cesium gold zinc telluride (CsAuZnTe2) (Cmme, #67) | r2SCAN (remark: without LO-TO splitting) | maximum zone-center phonon frequency (no LO-TO splitting) 190 cm-1
tiemannite (HgSe) | PBEsol (remark: without LO-TO splitting) | maximum zone-center phonon frequency (no LO-TO splitting) 124 cm-1; vs experimental value: highest zone-centre phonon = 133 cm⁻¹ (90 K, Raman scattering)
rutile PbO2, (100) biaxial strain, ε = +2.4% | r2SCAN (remark: without LO-TO splitting) | maximum zone-center phonon frequency (no LO-TO splitting) 625 cm-1; vs experimental value: unstrained PbO2 (P42/mnm): highest zone-centre phonon = 653 cm⁻¹ (Raman)
Ti4PtAg (Cmmm) | PBEsol (remark: without LO-TO splitting) | maximum zone-center phonon frequency (no LO-TO splitting) 310 cm-1
cesium cadmium zirconium sulfide (Cs2Cd3Zr2S8) (P-1, #2) | MACE-MPA-0+D3(BJ) (machine-learned potential) (remark: without LO-TO splitting) | maximum zone-center phonon frequency (no LO-TO splitting) 378 cm-1
AlIn5N3P3 (P3m1, #156) | PBEsol (remark: without LO-TO splitting) | maximum zone-center phonon frequency (no LO-TO splitting) 676 cm-1
Mg2In3 intermetallic (R-3m, #166) | PET-OMat-S (machine-learned potential) (remark: without LO-TO splitting) | maximum zone-center phonon frequency (no LO-TO splitting) 218 cm-1
cobalt thallium silicide (CoTlSi) (P21/m, #11) | LDA (remark: without LO-TO splitting) | maximum zone-center phonon frequency (no LO-TO splitting) 416 cm-1
barium nickel tin germanide (BaNiSn2Ge) (I4mm, #107) | MACE-MPA-0 (machine-learned potential) (remark: without LO-TO splitting) | maximum zone-center phonon frequency (no LO-TO splitting) 209 cm-1
ordered Ga0.5Al0.5P (P21/m, #11) | PET-OMAD-S (machine-learned potential) (remark: without LO-TO splitting) | maximum zone-center phonon frequency (no LO-TO splitting) 450 cm-1
InSbO3 (R3m, #160) | PBEsol (remark: without LO-TO splitting) | maximum zone-center phonon frequency (no LO-TO splitting) 664 cm-1
δ-WN (P-6m2) | PET-OMAD-S (machine-learned potential) (remark: without LO-TO splitting) | maximum zone-center phonon frequency (no LO-TO splitting) 466 cm-1
ordered ZnS0.5Te0.5 (P3m1, #156), +3% axial strain in the [11-20] direction | HSE06 (remark: without LO-TO splitting) | maximum zone-center phonon frequency (no LO-TO splitting) 324 cm-1
BaIr intermetallic (R-3m, #166) | HSE06 (remark: without LO-TO splitting) | maximum zone-center phonon frequency (no LO-TO splitting) 120 cm-1
TiIrCu intermetallic (Cmcm, #63), cell parameters taken from TiCoCu | PBEsol (remark: without LO-TO splitting) | maximum zone-center phonon frequency (no LO-TO splitting) 343 cm-1
ThNF (R-3m, #166), (0001) biaxial strain, ε = +2.25% | r2SCAN (remark: without LO-TO splitting) | maximum zone-center phonon frequency (no LO-TO splitting) 571 cm-1
hafnium sulfide (HfS2) (R-3m, #166) | vdW-DF-cx (remark: without LO-TO splitting) | maximum zone-center phonon frequency (no LO-TO splitting) 329 cm-1; vs experimental value: HfS2 (1T, P-3m1): highest zone-centre phonon = 340.2 cm⁻¹ (300 K, Raman scattering)
MnAl2 (P4/mmm) | LDA (remark: without LO-TO splitting) | maximum zone-center phonon frequency (no LO-TO splitting) 408 cm-1
AuGaSe2O8 (C2/m) | MACE-MPA-0 (machine-learned potential) (remark: doubtful: it relaxed to a cell whose proportions differ from the given one's by over 8%; without LO-TO splitting) | maximum zone-center phonon frequency (no LO-TO splitting) 844 cm-1
HfV2S4Se2 (P-3m1) | r2SCAN+rVV10 (remark: without LO-TO splitting) | maximum zone-center phonon frequency (no LO-TO splitting) 357 cm-1
HgNi intermetallic (Pm-3m, #221), under biaxial strain of -2.25% in the (001) plane, other dimensions fixed | vdW-DF2 (remark: without LO-TO splitting) | maximum zone-center phonon frequency (no LO-TO splitting) 148 cm-1
Sc2PBi (P63/mmc), at 2 GPa | HISS (remark: without LO-TO splitting) | maximum zone-center phonon frequency (no LO-TO splitting) 312 cm-1
spinel Mg2GeO4, under 3 GPa pressure | PBEsol (remark: without LO-TO splitting) | maximum zone-center phonon frequency (no LO-TO splitting) 759 cm-1; vs experimental value: Mg2GeO4 (Fd-3m) at ambient pressure: highest zone-centre phonon = 777 cm⁻¹ (powder, Raman)
CdTlAs3O6 (R3) | r2SCAN (remark: without LO-TO splitting) | maximum zone-center phonon frequency (no LO-TO splitting) 813 cm-1
lead mercury sulfide (PbHgS2) (Pmn21, #31), under 1 GPa pressure | r2SCAN (remark: without LO-TO splitting) | maximum zone-center phonon frequency (no LO-TO splitting) 272 cm-1
cadmium antimonide (CdSb2) (I4122, #98) | PBEsol (remark: without LO-TO splitting) | maximum zone-center phonon frequency (no LO-TO splitting) 172 cm-1
epsilon-Fe3N | r2SCAN (remark: doubtful; without LO-TO splitting) | maximum zone-center phonon frequency (no LO-TO splitting) 568 cm-1
ZrWS2Se2 (P3m1, #156), cell parameters taken from WVS2Se2 | r2SCAN+D3(BJ) (remark: without LO-TO splitting) | maximum zone-center phonon frequency (no LO-TO splitting) 421 cm-1
SnCu2SiO6 (Pmm2, #25), shear strain of +2.25% between the [100] and [010] directions | PBEsol (remark: not the ground state; doubtful: it relaxed to a cell whose proportions differ from the given one's by over 8%; without LO-TO splitting) | maximum zone-center phonon frequency (no LO-TO splitting) 891 cm-1
mercury indium aluminum iodide (Hg2InAlI4) (P1, #1) | r2SCAN (remark: without LO-TO splitting) | maximum zone-center phonon frequency (no LO-TO splitting) 337 cm-1
ordered Ba0.2Ca0.8Te (C2/m, #12), under biaxial strain of -4.5% in the (001) plane, other dimensions fixed | PBEsol (remark: without LO-TO splitting) | maximum zone-center phonon frequency (no LO-TO splitting) 228 cm-1
rubidium potassium sulfide (RbKS5) (Cm, #8) | PBEsol (remark: without LO-TO splitting) | maximum zone-center phonon frequency (no LO-TO splitting) 489 cm-1